SrFeOsO6 (P312); PBEsol (remark: doubtful); formation energy from the elements: -1.7 eV atom⁻¹
tetragonal BaSe<sub>3</sub> (P4/mbm); rev-vdW-DF2; formation energy from the elements: -1.1 eV atom⁻¹
tetragonal In<sub>2</sub>Al<sub>3</sub>Sb<sub>5</sub> (I-4m2); WC (remark: doubtful: it includes the strain energy of another functional's geometry); formation energy from the elements: -0.1 eV atom⁻¹
tetragonal TaPt<sub>2</sub> (I4/mmm); MACE-MPA-0 (machine-learned potential); atomic volume: 16 Å³ per atom; vs observed: TaPt2 (Cmcm): volume 15.90 Å³/atom (diffraction)
tetragonal YSi<sub>2</sub>TaO<sub>8</sub> (I-4m2); MACE-MPA-0 (machine-learned potential); atomic volume: 11 Å³ per atom
Li2TaNbO6 (Amm2), -0.5% biaxial strain in the (001) plane; PBEsol; ΔE vs. the undeformed cell: 0.310 meV per atom; mean in-plane stress (negative in compression): -0.718 GPa
monoclinic CdV<sub>2</sub>Te<sub>4</sub> (C2/m); PBEsol; magnetic moment per atom: 0.6 μ_B/atom
triclinic CuAgCd<sub>2</sub>Ga<sub>2</sub>Se<sub>6</sub> (P1); r2SCAN; atomic volume: 25 Å³ per atom